Calculated properties

Task: estimate the r2SCAN result for Nb3Ru [Immm].
Answer: formation energy -0.23 eV per atom

Q: What does PBEsol give for PdAu2Ag5 [Pbam]?
A: The formation energy is -0.07 eV per atom.

Task: estimate the PBEsol result for Ta2NbCoWMo4 [Cm].
Answer: formation energy -0.04 eV per atom

Task: estimate the PET-MAD-S 1.6 (machine-learned potential) result for CsIn3 [I-4m2].
Answer: formation energy -0.28 eV per atom

Task: estimate the r2SCAN+rVV10 result for Cs2MnBr6 [Fm-3m] (remark: doubtful: it includes the strain energy of another functional's geometry).
Answer: formation energy -1.64 eV per atom

Task: estimate the AM05 result for ordered Cd0.25Hg0.75S [P-43m] (remark: doubtful: it includes the strain energy of another functional's geometry).
Answer: formation energy -0.25 eV per atom

Task: estimate the r2SCAN result for Mg2CdZn2Se5 [R3m].
Answer: formation energy -1.06 eV per atom

Q: What does HSE06 give for Ga7Te10 [R32] (remark: doubtful: it includes the strain energy of another functional's geometry)?
A: The formation energy is -0.43 eV per atom.
In experiments on it, the formation enthalpy is -0.584 eV per atom (relying on a tabulated enthalpy of Ga₂Te₃, at 298 K, by the electromotive force method).

Q: What does HSE06 give for Mg6Pt5Ag [P2/m] (remark: doubtful: it includes the strain energy of another functional's geometry)?
A: The formation energy is -0.86 eV per atom.

Task: estimate the MACE-MPA-0 (machine-learned potential) result for Sr4Ni4Sb3AsN2 [P1].
Answer: formation energy -0.61 eV per atom

Q: What does BEEF-vdW give for Sc5SbSe4 [Immm] (remark: doubtful: it includes the strain energy of another functional's geometry)?
A: The formation energy is -1.40 eV per atom.

Q: What does rMS-RPBEl give for Lu2BiO2 [I4/mmm] (remark: doubtful: it includes the strain energy of another functional's geometry)?
A: The formation energy is -2.49 eV per atom.

Q: What does PBEsol give for MoFe3Ir12 [P4/mmm] (remark: not the ground state)?
A: The formation energy is -0.09 eV per atom.

Task: estimate the r2SCAN result for WRhNi6 [I4/mmm] (remark: doubtful: it includes the strain energy of another functional's geometry).
Answer: formation energy 0.00 eV per atom

Q: What does r2SCAN give for Ti3Ag [P4/nmm]?
A: The formation energy is 0.01 eV per atom.

Q: What does PET-OMat-S (machine-learned potential) give for Ni8Zn3Hg3Ge2 [Amm2]?
A: The formation energy is 0.01 eV per atom.

Q: What does rVV10 give for ZrTi2Sn2Se10 [C2/m]?
A: The formation energy is -0.78 eV per atom.

Task: estimate the MS1 result for Ca3In2As4 [C2/m] (remark: doubtful: it includes the strain energy of another functional's geometry).
Answer: formation energy -0.83 eV per atom

Q: What does SCAN give for Ag8Sn [I4/mmm] (remark: doubtful: it includes the strain energy of another functional's geometry)?
A: The formation energy is 0.01 eV per atom.

Q: What does r2SCAN+D3(BJ) give for PtSn2Nb2S10 [Cm]?
A: The formation energy is -0.79 eV per atom.

Q: What does optB86b-vdW give for RuNiCu [Imm2] (remark: doubtful: it includes the strain energy of another functional's geometry)?
A: The formation energy is 0.24 eV per atom.

Q: What does r2SCAN+D4 give for Cd3O2Cl2 [P21/c] (remark: doubtful: it includes the strain energy of another functional's geometry)?
A: The formation energy is -1.34 eV per atom.

Q: What does r2SCAN+SOC give for CaZn3Ge2 [C2/m] (remark: doubtful: it includes the strain energy of another functional's geometry)?
A: The formation energy is -0.26 eV per atom.

Q: What does HSE06 give for Rb4KF5 [I4/mmm]?
A: The formation energy is -2.73 eV per atom.

Q: What does SG4 give for Fr2KCl3 [P-3m1]?
A: The formation energy is -1.84 eV per atom.

Task: estimate the MS-B86bl result for TiPtSi2 [Pmn21] (remark: doubtful: it includes the strain energy of another functional's geometry).
Answer: formation energy -0.58 eV per atom

Q: What does PBEsol+D3(BJ) give for K2PbSeTe [P21/m] (remark: doubtful: it includes the strain energy of another functional's geometry)?
A: The formation energy is -0.74 eV per atom.

Task: estimate the MACE-MPA-0 (machine-learned potential) result for VMn2Co [Fm-3m].
Answer: formation energy -0.10 eV per atom

Task: estimate the HSE06 result for WCo [P63/mmc] (remark: doubtful: it includes the strain energy of another functional's geometry).
Answer: formation energy 0.44 eV per atom

Task: estimate the PET-OMat-S (machine-learned potential) result for CoPtZn2 [Fm-3m].
Answer: formation energy -0.27 eV per atom

Q: What does HSE06 give for La3SO3 [R-3]?
A: The formation energy is -3.25 eV per atom.

Task: estimate the PBEsol result for Ti4PtZn [P4/mmm].
Answer: formation energy -0.44 eV per atom